disodium peroxide (P4/mmm) by PBEsol+D3(BJ) (remark: doubtful: it includes the strain energy of another functional's geometry) => ΔEf -0.8 eV/atom; vs measured: Na2O2 (P-62m): formation enthalpy = -510.9 kJ/mol (298 K)
FeNi₃ZnAl₃ (P4mm) by LDA => ΔEf -0.5 eV/atom
Sr₃Cr₂Ge₄O₁₄ (P1) by PBE+U => ΔEf -2.4 eV/atom
NaNbS3 (R3c) by revPBE (remark: doubtful: it includes the strain energy of another functional's geometry) => ΔEf -0.9 eV/atom
KLaTi₂O₆ (P4/mmm) by LDA => ΔEf -3.4 eV/atom
Ge₃Si (R3m) by SevenNet-l3i5 (machine-learned potential) => ΔEf 0.0 eV/atom
zinc tin trioxide (R3c) by r²SCAN (remark: doubtful: it includes the strain energy of another functional's geometry) => ΔEf -1.8 eV/atom
KCu₄S₃ (P4/mmm) by PBEsol => ΔEf -0.5 eV/atom
GeSSe (C2), ordered, space group C2 by PBEsol => ΔEf -0.3 eV/atom
Sc2InN3 (C2/m), C2/m order with 50% unlike pairs by PBE => ΔEf -1.1 eV/atom
SnGeTe₂ (Fd3̄m) by PET-OMAD-S (machine-learned potential) => ΔEf -0.2 eV/atom
In₂Al₂GaAs₅ (C2) by PET-OMat-S (machine-learned potential) => ΔEf -0.3 eV/atom
BaNi₂GeAs (C2/m), C2/m chemical order, 56% hetero-pairs by PET-OMat-S (machine-learned potential) => ΔEf -0.6 eV/atom
SiSn (R3m) by PBE => ΔEf 0.2 eV/atom
W₃Ge₂Si₄ (Fmm2) by LDA (remark: doubtful: it includes the strain energy of another functional's geometry) => ΔEf -0.3 eV/atom
Al4Sb3As (P-43m) by PBEsol => ΔEf -0.1 eV/atom
CrMnSe2 (P4/mmm) by PBE => ΔEf -0.3 eV/atom
hafnium zirconate (Pc) by PBE => ΔEf -3.5 eV/atom
Ca₃Hf₃Si₂C₂ (P4̄m2) by PET-MAD-S 1.6 (machine-learned potential) => ΔEf -0.3 eV/atom
CaGa2 (Fd-3m) by PBEsol => ΔEf -0.5 eV/atom; vs measured: CaGa2 (P63/mmc): formation enthalpy = -116 kJ/mol (give or take 0.05, at 298 K, by liquid-gallium solution calorimetry)
Ag2BiPS4 (C2/m) by PET-OMAD-S (machine-learned potential) => ΔEf -0.1 eV/atom
Al₈P₂As₃Sb₃ (P3m1) by LDA => ΔEf -0.3 eV/atom
Al₆C₅ (C2/m) by SevenNet-0 (machine-learned potential) => ΔEf 0.3 eV/atom
Li3AuB4C4 (P2/m) by PBE => ΔEf -0.2 eV/atom